HSE06 gives Mn3Sn in P63/mmc, no. 194 a Debye temperature of 300 K.

r2SCAN0 predicts that rock-salt SmS in Fm-3m, no. 225 (4f electrons treated as valence) has a Debye temperature of 280 K. Measurements on it find a Debye temperature of 247 K (black, single crystal, calorimetric, thermal relaxation calorimetry).

r2SCANh gives Ba2BiFeS5 in Pnma, no. 62 a Debye temperature of 224 K.

HSEsol gives BaSn5 in P6/mmm a Debye temperature of 185 K. Experimentally, it has a Debye temperature of 182.5 K (hexagonal, AlB2-derived variant, single crystal, calorimetric, relaxation heat capacity).

HSEsol predicts that berthierite (FeSb2S4) has a Debye temperature of 261 K. When FeSb2S4 (Pnma) is measured, the Debye temperature is 247 K (orthorhombic berthierite, ceramic, calorimetric, heat capacity below 6 K).

r2SCAN0 predicts that orthorhombic I has a Debye temperature of 96.3 K. In the lab, it shows a Debye temperature of 105 K (from measurements near half the Debye temperature).

HSE06 predicts that ε-FeSi in P213 has a Debye temperature of 651 K. Measurements on FeSi (P213) find a Debye temperature of 680 K (single crystal, from elastic constants, from measured low-temperature elastic constants).

HSEsol gives Nb3Au in Pm-3n, no. 223 a Debye temperature of 335 K. Experiment gives Nb3Au (Pm-3n) a Debye temperature of 280 K (A15, calorimetric).

HSE06+D3 gives Cr2AlC MAX phase in P63/mmc a Debye temperature of 703 K. Measurements on it find a Debye temperature of 673 K (211 MAX phase, calorimetric).

HSE06+D3 predicts that rhombohedral Sb has a Debye temperature of 253 K. Experimentally, it has a Debye temperature of 210 K (approximate value).

HSE06+D3 gives AlB2-type MnB2 a Debye temperature of 941 K. In the lab, it shows a Debye temperature of 630 K (calorimetric, low temperature, acoustic modes only convention, low-temperature heat capacity).

HSE06+D3 predicts that rutile CrO2 in P42/mnm, no. 136 has a Debye temperature of 833 K.